{"formula": "LiCaYN2", "sg": "P3m1", "xc": "r²SCAN+rVV10, for one domain at 0 K", "size of the longitudinal piezoelectric coefficient d along c [pC/N]": 13.7}
{"formula": "InGaS2", "sg": "R3m", "xc": "r²SCAN+rVV10", "electron effective mass [electron masses]": 0.21}
{"formula": "CaZnNI", "sg": "P63mc", "xc": "DFT (r2SCAN)", "volume [Å³ per atom]": 20.1}
{"formula": "RbLiTe", "sg": "P63/mmc", "xc": "the learned potential PET-MAD, at its own relaxed structure and not DFT's", "volume, as a learned potential alone relaxes it [Å³ per atom]": 34.04, "formation energy, as a learned potential alone relaxes it [eV per atom]": -1.232, "energy above rivals, as a learned potential alone relaxes it [meV per atom]": 40}
{"formula": "tetragonal PtS", "xc": "DFT (r2SCAN)", "volume [Å³ per atom]": 18.7, "expt.": "volume 18.36 Å³/atom (diffraction)"}
{"formula": "Mg5InGa", "sg": "Ima2", "xc": "DFT (r2SCAN)", "shear modulus [GPa]": 23, "Young's modulus [GPa]": 59}
{"formula": "RbLuSe2", "sg": "R-3m", "xc": "DFT (r2SCAN)", "magnetic moment [μB per atom]": 0.00}
{"formula": "TaReO6", "sg": "R3", "xc": "DFT (r2SCAN)", "density [g/cm³]": 7.12, "energy above competing phases [meV/atom]": 17, "cohesive energy [eV/atom]": 6.33}
{"formula": "Cs2Te", "sg": "Pnma", "xc": "r²SCAN+rVV10", "density [g/cm³]": 4.49, "energy above competing phases [meV/atom]": -163, "cohesive energy [eV/atom]": 2.61, "expt.": "density 4.3 g/cm³ (pycnometric)"}
{"formula": "Sr2Ag2Te", "sg": "R-3m", "xc": "r²SCAN+rVV10", "volume [Å³ per atom]": 30.7}
{"formula": "ZnBeSe2", "sg": "I-42d", "xc": "DFT (r2SCAN)", "volume [Å³ per atom]": 19.8}
{"formula": "ScCdP8", "sg": "P-1", "xc": "DFT-PBEsol", "formation energy [eV per atom]": -0.29}
{"formula": "PbSb2Te4", "sg": "R-3m", "xc": "r²SCAN+rVV10", "formation energy [eV per atom]": -0.24}
{"formula": "IrO2", "sg": "P42/mnm", "case": "wavelength: 633, thickness: 200", "xc": "PBEsol, from the optical spectrum", "plasma energy of the free electrons [eV]": 3.95}
{"formula": "NaSnAs", "sg": "P63mc", "xc": "G0W0@r²SCAN (with r²SCAN's spin-orbit coupling added)", "calculated least direct gap by G0W0 with spin-orbit coupling [eV]": 1.22, "calculated excess of the least direct gap over the band gap by G0W0 with spin-orbit coupling [eV]": 0.28}
{"formula": "RbHS", "sg": "P4/nmm", "xc": "r²SCAN+rVV10", "formation energy [eV per atom]": -0.90, "expt.": "RbHS (R-3m): formation enthalpy -62.4 kcal/mol (298 K)"}
{"formula": "BaAl2Ge2", "sg": "I4/mmm", "xc": "DFT (r2SCAN)", "share of sunlight that a flat surface absorbs [%]": 58, "plasmonic quality −ε1/ε2 at 633 nm": 0.00, "reflectance at 633 nm [%]": 42, "transmittance of daylight through a film 10 nm thick [%]": 26, "contrast of the reflectance between polarisations at 633 nm [points]": 4}
{"formula": "CaPdTl", "sg": "P-62m", "xc": "DFT (r2SCAN)", "magnetic moment [μB per atom]": 0.00}
{"formula": "VAs", "sg": "Cmcm", "xc": "DFT (r2SCAN)", "formation energy [eV per atom]": -0.66}
{"formula": "BaRhH", "sg": "P4/mmm", "xc": "r²SCAN+rVV10", "spin polarisation of the current, negative for the minority spin [%]": 0.0, "root-mean-square Fermi velocity [10⁵ m/s]": 4.13, "lowest plasma frequency of any direction [eV]": 0.74, "resistivity times mean free path [10⁻¹⁶ Ω m²]": 157.8, "resistivity times mean free path, along the best axis [10⁻¹⁶ Ω m²]": 124.2, "resistivity times mean free path, along the worst axis [10⁻¹⁶ Ω m²]": 343.5}
{"formula": "NiPdZn2", "sg": "Pmmm", "xc": "DFT (r2SCAN)", "volume [Å³ per atom]": 12.8}
{"formula": "HF", "sg": "Cmc21", "xc": "PBE0", "magnetic moment [μB per atom]": 0.00}
{"formula": "CuIn2Se3Br", "sg": "P1", "xc": "r²SCAN+rVV10", "volume [Å³ per atom]": 27.2}
{"formula": "Sn3SeS2", "sg": "Pnma", "xc": "DFT (r2SCAN)", "calculated least direct gap [eV]": 1.26}
{"formula": "CsCl-type LiPd", "sg": "Pm-3m", "xc": "DFT-PBEsol", "resistivity at 300 K of a square wire 8 nm wide [μΩ cm]": 12.5}
{"formula": "K2Mo5ReS6", "sg": "Pm", "xc": "the learned potential PET-MAD, at its own relaxed structure and not DFT's", "volume in a learned potential, at its own relaxed structure [Å³ per atom]": 21.64, "formation energy in a learned potential, at its own relaxed structures [eV per atom]": -0.900, "energy above rivals in a learned potential, at its own relaxed structures [meV per atom]": 17}
{"formula": "CsKLi12S7", "sg": "P-6", "case": "gap: G0W0", "xc": "the Bethe-Salpeter equation (on r²SCAN's bands)", "binding energy of the lowest singlet exciton by the Bethe-Salpeter equation [eV]": 0.473, "height of the first bright exciton above the lowest singlet [meV]": 25, "separation of the lowest singlet from the first that isn't dark [meV]": 0.000, "total oscillator strength of the first bright exciton [per nm³]": 1.52, "best-polarised oscillator strength of the first bright exciton [per nm³]": 2.3, "height of the lowest singlet exciton above the lowest triplet [meV]": 66.9}
{"formula": "Al6Si4Sb", "sg": "R-3c", "xc": "DFT-PBEsol", "magnetic moment [μB per atom]": 0.00}
{"formula": "Li2AgPb", "sg": "Fm-3m", "xc": "anisotropic Eliashberg theory in PBEsol", "superconducting temperature by anisotropic Eliashberg theory [K]": 2.1}
{"formula": "ZrS", "sg": "I41md", "xc": "DFT (r2SCAN)", "magnetic moment [μB per atom]": 0.00}
{"formula": "LaAcBr6", "sg": "P-6", "xc": "DD-r²SCANH with spin-orbit coupling", "excess of the least direct gap over the band gap by DD-r2SCANH [eV]": 0.00}
{"formula": "BaAg2Bi2", "sg": "P21/m", "xc": "r²SCAN+rVV10", "magnetic moment [μB per atom]": 0.00}